{"compound": "CsRbLa2O4", "space_group": "P-6m2, no. 187", "method": "vdW-DF-cx", "volume [Å3/atom]": 20.1}
{"compound": "Ba2OS", "space_group": "R-3m, no. 166", "method": "MACE-MPA-0 (machine-learned potential)", "volume [Å3/atom]": 27.3}
{"compound": "PdAu2In", "space_group": "P4/mmm, no. 123", "method": "DFT-PBEsol", "volume [Å3/atom]": 17.0}
{"compound": "Ti2TaNbCu8", "space_group": "C2/m, no. 12", "method": "DFT (r2SCAN)", "volume [Å3/atom]": 13.2}
{"compound": "PdZr2", "space_group": "I4/mcm, no. 140", "observed": "PdZr2 (I4/mmm): volume = 19.87 Å³/atom (diffraction)", "method": "DFT (r2SCAN)", "volume [Å3/atom]": 20.2}
{"compound": "Rb2InBiCl6", "space_group": "R3, no. 146", "method": "DFT-PBEsol", "volume [Å3/atom]": 34.3}
{"compound": "ZnSc2In", "space_group": "Cmcm, no. 63", "method": "hybrid DFT (HSE06)", "volume [Å3/atom]": 20.7}
{"compound": "Cr3Si-type V3Ge", "system": "-1.2% uniaxial strain along [110]", "observed": "unstrained V3Ge (Pm-3n): volume = 13.55 Å³/atom (diffraction)", "method": "DFT (r2SCAN)", "volume [Å3/atom]": 13.2}
{"compound": "Hf2CoN", "space_group": "Cmcm, no. 63", "method": "DFT-PBEsol", "volume [Å3/atom]": 13.5}
{"compound": "CdHg4Te5", "space_group": "Imm2, no. 44", "method": "DFT (r2SCAN)", "volume [Å3/atom]": 35.5}
{"compound": "TiO3", "space_group": "Cmcm, no. 63", "method": "rVV10", "volume [Å3/atom]": 10.6}
{"compound": "Mg2ZrS4", "space_group": "C2/m, no. 12", "method": "DFT-PBEsol", "volume [Å3/atom]": 22.4}
{"compound": "La3Y3InGa2Ge3", "space_group": "C2, no. 5", "system": "-3% biaxial strain in the (001) plane", "method": "HISS", "volume [Å3/atom]": 25.0}
{"compound": "HfPtNiIn", "space_group": "F-43m", "method": "hybrid DFT (HSE06)", "volume [Å3/atom]": 16.6}
{"compound": "HfIrCu", "space_group": "Cmcm, no. 63", "system": "+1.6% biaxial strain in the (010) plane", "method": "hybrid DFT (HSE06)", "volume [Å3/atom]": 16.4}
{"compound": "BaTa2F6", "space_group": "P-31m", "method": "M06-SX", "volume [Å3/atom]": 15.0}
{"compound": "MgHgS2", "space_group": "R-3m", "method": "vdW-DF-C09", "volume [Å3/atom]": 23.5}
{"compound": "ZrAuZnSn", "space_group": "Pmmm, no. 47", "method": "MS1", "volume [Å3/atom]": 18.6}
{"compound": "La2NiZn", "space_group": "Amm2, no. 38", "method": "MS0", "volume [Å3/atom]": 24.9}
{"compound": "La2ScSi2", "space_group": "Immm, no. 71", "method": "r2SCAN+SOC", "volume [Å3/atom]": 25.8}
{"compound": "V4CoAg", "space_group": "P4/mmm, no. 123", "method": "SevenNet-l3i5 (machine-learned potential)", "volume [Å3/atom]": 13.5}
{"compound": "marcasite-type RuN2", "system": "at 9 GPa", "method": "DFT-PBEsol", "volume [Å3/atom]": 8.6}
{"compound": "HfSnSi2O8", "space_group": "I-4m2", "method": "DFT (r2SCAN)", "volume [Å3/atom]": 10.7}
{"compound": "MgCd2STe2", "space_group": "I-4m2, no. 119", "method": "DFT-PBEsol", "volume [Å3/atom]": 30.5}
{"compound": "LuRhF6", "space_group": "R-3, no. 148", "method": "rev-vdW-DF2", "volume [Å3/atom]": 13.7}
{"compound": "CsMgZn3Bi3", "space_group": "Pmm2, no. 25", "method": "DFT (r2SCAN)", "volume [Å3/atom]": 30.7}
{"compound": "GeSiO4", "space_group": "I-4, no. 82", "method": "rSCAN", "volume [Å3/atom]": 15.4}
{"compound": "SrSeS", "space_group": "Cmcm, no. 63", "method": "r2SCAN+D3(BJ)", "volume [Å3/atom]": 27.1}
{"compound": "Ta2BeNb3", "space_group": "R-3m, no. 166", "method": "hybrid DFT (HSE06)", "volume [Å3/atom]": 16.8}
{"compound": "La2P", "space_group": "I41/amd", "method": "GAM", "volume [Å3/atom]": 34.7}
{"compound": "BaRh2GaAs", "space_group": "I4mm", "system": "-1% biaxial strain in the (100) plane", "method": "DFT (r2SCAN)", "volume [Å3/atom]": 21.1}
{"compound": "CaAg2Ge2", "space_group": "I4/mmm, no. 139", "system": "-2% uniaxial strain along [110]", "observed": "unstrained CaAg2Ge2 (I4/mmm): volume = 20.49 Å³/atom (diffraction)", "method": "PET-MAD-S 1.6 (machine-learned potential)", "volume [Å3/atom]": 20.3}